How well do first-principles methods describe CsCl-type PrHg?

Volume. Experiment gives 27.41 Å³/atom (diffraction). Calculations give 28.92 Å³/atom with DFT-PBE and 28.37 Å³/atom with DFT-r2SCAN.